Simulation summary

Compound; Symmetry; System; Method; Remark; Highest zone-center phonon [cm⁻¹]; measured
orthorhombic BaCaZnTe3; Cmcm; sheared by +4.5% between the [001] and [100] axes; PBEsol; without LO-TO splitting; 207; -
monoclinic Cs2Al2As2S; C2/m; at a pressure of 6 GPa; PBEsol; without LO-TO splitting; 482; -
orthorhombic FeNi4; Immm; +3% equibiaxial strain in (100), other strain components zero; EAM (force field); without LO-TO splitting; 288; -
trigonal NbWS3Te; P3m1; -; HSE06+D3(BJ); without LO-TO splitting; 430; -
γ-indium monoselenide; R3m; +1.2% (0001) biaxial strain; rev-vdW-DF2; without LO-TO splitting; 212; unstrained InSe (gamma (layered), R3m): highest zone-centre phonon = 227 cm⁻¹ (Raman)
cubic Ga3Ge; Fm-3m; -; PET-OMat-S (machine-learned potential); without LO-TO splitting; 111; -
tetragonal Cs2GeF2Cl4; I4/mmm; at a pressure of 2 GPa; r2SCAN+D3(BJ); without LO-TO splitting; 574; -
monoclinic Ca4Sn2SeS7; Pm; -; r2SCAN; without LO-TO splitting; 329; -
tetragonal Ta2Si (ditantalum silicide); I4/mcm; -; optB88-vdW; without LO-TO splitting; 410; -
B1 hafnium nitride; -; sheared by +5.4% between the [001] and [110] axes; HSE06; without LO-TO splitting; 515; -
hexagonal HgInSe; P-6m2; -; r2SCAN; without LO-TO splitting; 213; -
trigonal Sn2ZrS4Te2; P3m1; -; rVV10; without LO-TO splitting; 303; -
rhombohedral Cd2Zn2S3Te; R3m; -; r2SCAN; without LO-TO splitting; 331; -
orthorhombic K4Cu4SeS3; Imm2; +1.2% (010) biaxial strain; PBEsol; without LO-TO splitting; 305; -
triclinic VNIBr3; P-1; -; PET-MAD-S 1.6+D3(BJ) (machine-learned potential); without LO-TO splitting; 1045; -
rhombohedral AgAl4; R-3m; uniaxially strained by +2% along [11-20]; HSE06; without LO-TO splitting; 329; -
tetragonal Na2TlPO4; I-42m; -; HSEsol; without LO-TO splitting; 1011; -
In2Au4SbBi; Fmmm; -; PET-MAD-S 1.6 (machine-learned potential); without LO-TO splitting; 127; -
TiNi2Si; Fm-3m; -; HSE06; without LO-TO splitting; 311; -
tetragonal BaPt2Zn2; I4/mmm; at a pressure of 1 GPa; HSE06; without LO-TO splitting; 169; -
rhombohedral Y2In2GaN5; R-3m; -; HSE06; without LO-TO splitting; 616; -
stannite-type Cu2CdSiTe4; -; +1% (001) biaxial strain; HSE06; without LO-TO splitting; 363; -
orthorhombic InPO4 (indium phosphate); C222_1; -; SevenNet-0+D3(BJ) (machine-learned potential); without LO-TO splitting; 1071; -
Rb2SrCd2O4; C2/m; -; MACE-MPA-0+D3(BJ) (machine-learned potential); without LO-TO splitting; 449; -
InBi; P4/nmm; -; HSEsol; without LO-TO splitting; 132; -
orthorhombic Cr3B4; Immm; -; HSE06; without LO-TO splitting; 942; -
tetragonal In2PdNi; P4/mmm; at the lattice parameters of Mg2PdNi; PBEsol; without LO-TO splitting; 241; -
rhombohedral CdZn3Te4; R3m; uniaxially strained by +1.5% along [11-20]; r2SCAN; without LO-TO splitting; 191; -
tetragonal Hg4SSeTe2; I-42m; -; Stillinger-Weber (force field); without LO-TO splitting; 324; -
SnGe4S2Te3; Cm; -; PBEsol; without LO-TO splitting; 249; -
antiperovskite Ca3SnO; -; uniaxially strained by -4.5% along [111]; PBEsol; without LO-TO splitting; 323; -
hexagonal AgTlS; P-6m2; -; PBEsol; without LO-TO splitting; 226; -